cerium rhodium arsenide (CeRhAs) (Pnma)
functional: r²SCAN+D3, Reuss's bound, as under hydrostatic pressure
bulk modulus: 93 GPa
expt.: bulk modulus 70 GPa (250 K, synchrotron powder XRD in a diamond anvil cell to 2.5 GPa)

geikielite (magnesium metatitanate) (R-3)
functional: HSEsol
bulk modulus: 189 GPa
expt.: bulk modulus 161 GPa (single crystal, high-pressure single-crystal X-ray diffraction)

europium (Im-3m)
functional: rVV10
bulk modulus: 19 GPa
expt.: Eu (bcc, Im-3m): bulk modulus 8.3 GPa (300 K)

calcium metagermanate perovskite (Pnma)
functional: PBE+D3
bulk modulus: 175 GPa
expt.: bulk modulus 198 GPa (perovskite)

cesium manganese tribromide (P63/mmc)
functional: revPBE+D3
remark: D3 may have made this false
bulk modulus: 14 GPa

elemental silver (Fm-3m)
functional: PBE0
bulk modulus: 89 GPa
expt.: bulk modulus 103 GPa (fcc, polycrystal)

312 MAX phase Ti3GeC2
functional: PET-MAD, Reuss's bound at 300 K, on a structure that the potential relaxed and DFT didn't
bulk modulus: 170 GPa
expt.: bulk modulus 169 GPa (sound velocities)

matlockite-type SrClF (P4/nmm)
functional: DFT-PBEsol
bulk modulus: 54 GPa
expt.: bulk modulus 53.7 GPa

rocksalt lithium iodide
functional: r²SCAN+rVV10, Reuss's bound at 300 K
bulk modulus: 19 GPa
expt.: bulk modulus 17.2 GPa (rock-salt)

w-indium(III) nitride
functional: PBE+D3
bulk modulus: 129 GPa
expt.: bulk modulus 140 GPa (wurtzite, 300 K, adiabatic, derived from measured elastic constants)

2H-molybdenum diselenide (P63/mmc)
functional: optB86b-vdW, Reuss's bound, as under hydrostatic pressure
bulk modulus: 38 GPa
expt.: bulk modulus 45.7 GPa

1T-tin(IV) sulfide
functional: revPBE+D3, Reuss's bound, as under hydrostatic pressure
bulk modulus: 36 GPa
expt.: bulk modulus 27.9 GPa

Cu3SbSe4 (I-42m)
functional: SCAN
bulk modulus: 66 GPa

BaFeSi4O10 (P4/ncc)
functional: optB88-vdW
bulk modulus: 87 GPa
expt.: bulk modulus 62 GPa (gillespite I (tetragonal), single crystal, isothermal, static compression)

barium ruthenium oxide (Ba4Ru3O10) (Cmce)
functional: vdW-DF-cx
bulk modulus: 112 GPa
expt.: bulk modulus 113.3 GPa (X-ray diffraction to 5.4 GPa)

cobalt(II) carbonate (R-3c), structure from r2SCAN with a Hubbard U correction
functional: RPA
remark: Reuss's bound; only a stand-in for this quantity
bulk modulus: 130 GPa
expt.: bulk modulus 125 GPa (calcite structure, powder, 300 K, high-pressure energy-dispersive XRD)

FeCaSi2O6 (C2/c)
functional: rev-vdW-DF2
bulk modulus: 121 GPa
expt.: bulk modulus 117 GPa (monoclinic clinopyroxene, single crystal, 300 K, single-crystal XRD in diamond anvil cell)

ReO3-type scandium trifluoride
functional: revPBE
bulk modulus: 83 GPa
expt.: bulk modulus 60 GPa (powder, high-pressure diffraction in silicone oil)

fcc strontium
functional: optB86b-vdW
bulk modulus: 13 GPa
expt.: bulk modulus 11.6 GPa (298 K, isothermal)

ZnAl2O4 spinel (Fd-3m)
functional: revTPSS
bulk modulus: 200 GPa
expt.: bulk modulus 209 GPa (gahnite, single crystal, adiabatic, natural crystal, ultrasonic)

gamma-cuprous bromide (F-43m)
functional: vdW-DF3-opt2
bulk modulus: 49 GPa
expt.: bulk modulus 36.6 GPa (powder, high-pressure neutron diffraction)

bismuth gallium oxide (Bi2Ga4O9) (Pbam)
functional: HSEsol
bulk modulus: 107 GPa
expt.: bulk modulus 102 GPa (synchrotron powder XRD in diamond anvil cell)

otavite (cadmium carbonate) (R-3c)
functional: PBE0, Reuss's bound, as under hydrostatic pressure
bulk modulus: 95 GPa
expt.: bulk modulus 98 GPa (powder, 295 K, X-ray P-V data to 7.3 GPa)

α-PbAlO4B
functional: r²SCAN, Reuss's bound at 300 K
bulk modulus: 74 GPa